Simulation summary

DFT (PBEsol) run on half-Heusler HfPtGe [F-43m], (110) surface, 10.8 Å film finished: IP = 4.30 eV
PBEsol+D3(BJ) run on LaIn₃ [Pm-3m], (111) slab, film thickness 8.2 Å finished: N(E) within ~0.2 eV of E_F = 0.891 states/eV per atom
MACE-MPA-0 (machine-learned potential) run on Li₃Al₂GaO₆ [P31m], (10-10) slab, film thickness 4.6 Å finished: E_surf = 1.13 J/m²
revTPSS run on Pb4SnS2Se3 [R-3m], (11-20) surface, 4.3 Å film (remark: doubtful: it includes the strain energy of another functional's geometry) finished: E_surf = 0.22 J/m²
PBE+D3(BJ) run on GaS [P6₃mc], 2D form, 3L finished: energy of cleavage = 0.30 J/m²
DFT-LDA run on antifluorite K₂Te finished: V/N = 41.4 Å3/atom [experiment: volume = 45.15 Å³/atom (diffraction)]
HSE06@PBE run on MgCdZn2O4 [P3m1], (11-20) surface, 6.7 Å film finished: computed bandgap energy = 2.82 eV
DFT (PBEsol) run on Hf₂Pt₅NiSi₈ [Pm] finished: N(E) within ~0.4 eV of E_F = 0.480 states/eV per atom
DFT (r2SCAN) run on NbMoN₂ [P-6m2], neutral molybdenum antisite on the niobium site, supercell size: 48 atoms finished: mean outward displacement of first-shell atoms from the defect site = -0.026 Å, maximum host-atom displacement = 0.027 Å
DFT (r2SCAN) run on NbWMoSi₆ [Fmm2], (100) slab, film thickness 4.6 Å finished: work function φ = 4.19 eV
optB88-vdW run on 1T-SnSe₂, 2D form, 2L finished: electron affinity χ = 5.64 eV [experiment: SnSe2 (P-3m1): electron affinity = 5.18 eV (n-type)]
PBEsol+D3(BJ) run on Bi₆TeSe₅ [P3m1], neutral selenium antisite on the bismuth site (site 1 of 6), supercell size: 36 atoms finished: computed largest gap near E_F = 0.204 eV, computed highest occupied to lowest unoccupied eigenvalue gap = 0.000 eV
r2SCAN+D3(BJ) run on ZrCl₃ [P6₃/mcm], neutral zirconium vacancy defect, supercell size: 24 atoms finished: N(E) within ~0.4 eV of E_F = 0.008 states/eV per atom
DFT (r2SCAN) run on C [Fd-3m] finished: V/N = 5.7 Å3/atom [experiment: volume = 5.67 Å³/atom (diffraction)]
rVV10 run on AlN [P-6m2], 2D form, 1-layer-thick film finished: computed direct band gap = 3.466 eV [experiment: AlN (F-43m): smallest direct gap = 5.93 eV (film, spectroscopic ellipsometry)]
DFT (PBE) run on In₂GaAl₂N₅ [R3m], oxygen-for-nitrogen substitution (next to 3 Ga and 1 In), 1-in-15 replacement finished: a = 3.318 Å, unit cell dimension c = 41.23 Å, mean dopant-site bond length (CN = 4) = 2.138 Å, per-atom volume change ΔV/V_0 = 1.152 %
r2SCAN+D3(BJ) run on AgNO₂ [Imm2], 2D form, 2L finished: IP = 6.62 eV
DFT (PBEsol) run on Mn₂Al₅ [P4/mbm], (100) slab, film thickness 4.4 Å (remark: doubtful: it includes the strain energy of another functional's geometry) finished: E_surf = 1.83 J/m²
DFT (PBEsol) run on rutile SnO2 [P42/mnm], P substituting for O, 1 in 16 finished: a = 4.875 Å, unit cell dimension c = 3.267 Å, mean dopant-site bond length (CN = 3) = 2.386 Å, per-atom volume change ΔV/V_0 = 6.229 %
DFT (PBE) run on SnGeSeTe [R3m], (11-20) slab, film thickness 4.2 Å finished: electron affinity χ = 3.81 eV
DFT (PBEsol) run on Ti₂HfCN₂ [Immm] (remark: doubtful: it includes the strain energy of another functional's geometry) finished: heat of formation = -1.62 eV atom⁻¹
DFT (r2SCAN) run on Ga₁₃C₂ [R-3m], (11-20) slab, film thickness 7.6 Å finished: N(E) within ~0.2 eV of E_F = 0.236 states/eV per atom
PET-OMat-S (machine-learned potential) run on Cs4PBr [R-3m] finished: C44 = 4.23 GPa
DFT (r2SCAN) run on ordered CdS₀.₈₇₅Se₀.₁₂₅ [Cmmm], neutral sulfur vacancy defect (site 2 of 3), pure-element reservoirs, 32-atom supercell finished: formation energy = 2.85 eV